DFT results

formula  space group  case  functional  remark  E_form [eV atom⁻¹]  expt.
hexagonal indium sulfide  P61  -  PET-OMat-S (machine-learned potential)  -  -0.6  In2S3 (I41/amd): formation enthalpy -355.6 kJ/mol (298 K)
tetragonal ordered Ta0.5Nb0.5Ru  P4/mmm  -  PBE  -  -0.3  -
monoclinic MgZn5O6 (magnesium zinc oxide)  C2  -  MACE-MPA-0 (machine-learned potential)  -  -1.8  -
trigonal ordered GaTe0.25Se0.75  P3m1  -  MACE-MPA-0+D3(BJ) (machine-learned potential)  -  -0.5  -
monoclinic Bi2Sb2STe2Se3  Cm  -  PBE+D3(BJ)  -  -0.3  -
cubic zinc telluride  -  -  PET-MAD-S 1.6 (machine-learned potential)  -  -0.6  formation enthalpy -120 kJ/mol (298 K, thermochemical tables)
orthorhombic TiWSi4 (titanium tungsten silicide)  F222  -  MACE-MPA-0 (machine-learned potential)  -  -0.5  -
monoclinic TeSe  C2  -  PBEsol  -  0.0  -
orthorhombic ordered Sc0.6In0.4N  Immm  -  PET-OMAD-S (machine-learned potential)  -  -1.2  -
rhombohedral CdPbSTe  R3m  -  PET-MAD-S 1.6 (machine-learned potential)  -  -0.6  -
TiPdSi2  Pmn21  -  PBE  doubtful: it includes the strain energy of another functional's geometry  -0.5  -
orthorhombic PdIn4 intermetallic  Ccce  -  PBE  -  -0.2  -
Cd2ZnCuGe2O8  Pm  -  MACE-MPA-0 (machine-learned potential)  -  -1.4  -
monoclinic Co4HfZrSi4 (cobalt hafnium zirconium silicide)  C2/m  -  r²SCAN  -  -0.7  -
rhombohedral NaLiTa2O6 (sodium lithium tantalum oxide)  R3  -  PBE  doubtful: it includes the strain energy of another functional's geometry  -2.6  -
tetragonal ZrHfLaNaO6  I-4  -  r²SCAN  -  -3.6  -
Be2Cr  P63/mmc  -  vdW-DF-cx  doubtful: it includes the strain energy of another functional's geometry  -0.2  -
monoclinic Y2GeSiO7  Cm  -  MACE-MPA-0 (machine-learned potential)  -  -3.1  -
claudetite I (arsenic trioxide)  -  two-dimensional structure, 1 layer  MACE-MPA-0+D3(BJ) (machine-learned potential)  -  -1.3  -
cubic SiGe2N4  Fd-3m  -  PET-MAD-S 1.6 (machine-learned potential)  -  -0.4  -
tetragonal dicobalt boride  I4/mcm  -  PBEsol  -  -0.3  -
BN  P-6m2  sheet, 1 layer  LDA  -  -1.7  -
monoclinic SnNbSe3S  Pm  -  PBE+D3(BJ)  -  -0.6  -
tetragonal Hf3SnO8 (hafnium tin oxide)  I-42m  -  PBEsol  doubtful: it includes the strain energy of another functional's geometry  -3.1  -
rhombohedral NaInF4 (sodium indium fluoride)  R-3m  -  PBE  -  -2.6  -
orthorhombic CdInGaS4 (cadmium indium gallium sulfide)  Ama2  -  PBEsol  -  -0.6  -
trigonal titanium disulfide  P-3m1  two-dimensional structure, 1 layer  MACE-MPA-0 (machine-learned potential)  doubtful: it includes the strain energy of another functional's geometry  -1.3  -
Th2Al5Pt  Amm2  -  PBEsol  -  -0.6  -
rhombohedral ordered Ga1.5Al0.5O3  R3  -  SevenNet-0 (machine-learned potential)  -  -2.1  -
CaF2-type cobalt disilicide  -  -  LDA  -  -0.6  formation enthalpy -23.6 kcal/mol (CaF2 type, 298 K)
hexagonal EuAu5 intermetallic  P6/mmm  -  PBEsol  -  -0.4  -
rhombohedral RuFeCl6 (ruthenium iron chloride)  R3  two-dimensional structure, 1 layer  PBE  doubtful: it includes the strain energy of another functional's geometry  -0.7  -